Calculated properties

1. rhombohedral Y<sub>4</sub>PdZn<sub>2</sub>Al (R-3m): r²SCAN V/N 23 Å3/atom
2. orthorhombic UCdO<sub>4</sub> (Cmmm): PBEsol V/N 14 Å3/atom [expt.: volume = 14.09 Å³/atom (diffraction)]
3. orthorhombic MgZn<sub>6</sub>Ga<sub>2</sub> (Immm): r²SCAN V/N 16 Å3/atom
4. rhombohedral In<sub>5</sub>N<sub>2</sub>As<sub>2</sub>Sb (R3m): r²SCAN V/N 24 Å3/atom
5. Ta2VFe (Pm-3m): PET-OMat-S (machine-learned potential) V/N 15 Å3/atom
6. monoclinic MgBi<sub>2</sub> (C2/m): r²SCAN V/N 29 Å3/atom
7. LaLuGa2O6 (R32): r²SCAN+D3(BJ)-ATM V/N 11 Å3/atom
8. tetragonal MgCd<sub>4</sub>S<sub>3</sub>Te<sub>2</sub> (I-4m2): PBEsol V/N 28 Å3/atom
9. monoclinic TaW<sub>7</sub>As<sub>8</sub> (Cm): PBEsol V/N 16 Å3/atom
10. triclinic LiCdBO<sub>3</sub> (P-1): r²SCAN V/N 11 Å3/atom [expt.: volume = 10.99 Å³/atom (diffraction)]
11. rhombohedral Pd (R-3m): MS1 V/N 15 Å3/atom [expt.: Pd (Fm-3m): volume = 14.71 Å³/atom (diffraction)]
12. monoclinic Sn<sub>2</sub>GeTe<sub>4</sub> (C2/m): HISS+SOC V/N 31 Å3/atom
13. monoclinic La<sub>5</sub>As<sub>3</sub>PSb (Cm): PBEsol V/N 29 Å3/atom
14. trigonal Nb<sub>4</sub>CoPtAl<sub>6</sub> (P-3m1): r²SCAN V/N 15 Å3/atom
15. orthorhombic B<sub>2</sub>NP (Pmn2<sub>1</sub>): r²SCAN V/N 9 Å3/atom
16. hexagonal Sc<sub>3</sub>Zr (P6<sub>3</sub>/mmc): r²SCAN+D3(BJ)-ATM V/N 24 Å3/atom
17. Sr3MgIn2 (P2/m): HSE03 V/N 35 Å3/atom
18. cubic SrPtIn (P2<sub>1</sub>3): r²SCAN V/N 29 Å3/atom
19. orthorhombic Pd<sub>5</sub>Sn<sub>2</sub> (Ibam): PET-OMAD-S (machine-learned potential) V/N 16 Å3/atom
20. hexagonal ScZrSe<sub>3</sub> (P-6c2): HSE06 V/N 24 Å3/atom
21. orthorhombic Mn<sub>2</sub>ZrWO<sub>8</sub> (Cmmm): r²SCAN+rVV10 (remark: not the ground state) V/N 11 Å3/atom
22. Y2Sc4Al3InN10 (C2/m): SevenNet-0 (machine-learned potential) V/N 11 Å3/atom
23. tetragonal TiVCrMn (P4mm): r²SCAN V/N 13 Å3/atom
24. orthorhombic Hf<sub>3</sub>Nb<sub>3</sub>Pd<sub>4</sub>Al<sub>6</sub> (Amm2): HSE12s V/N 17 Å3/atom
25. Hf5Nb3In4 (Cm): r²SCAN V/N 21 Å3/atom
26. monoclinic ScMoO<sub>4</sub>F (C2/m): HSE06 V/N 17 Å3/atom
27. hexagonal Zr<sub>2</sub>TiN (P6<sub>3</sub>/mmc): PBEsol V/N 16 Å3/atom
28. monoclinic Ga<sub>5</sub>BAs<sub>6</sub> (Pm): GFN1-xTB (tight binding) V/N 22 Å3/atom
29. tetragonal Nb<sub>5</sub>IrRh<sub>4</sub> (P4/mmm): SevenNet-0 (machine-learned potential) V/N 16 Å3/atom
30. rhombohedral VZn<sub>3</sub>Ga<sub>3</sub> (R-3m): HSE06 V/N 16 Å3/atom
31. Ru2AlSi (P4/mmm): r²SCAN V/N 13 Å3/atom
32. orthorhombic Pb<sub>2</sub>Sn<sub>2</sub>SeTe<sub>3</sub> (Cmmm): HSE06 V/N 32 Å3/atom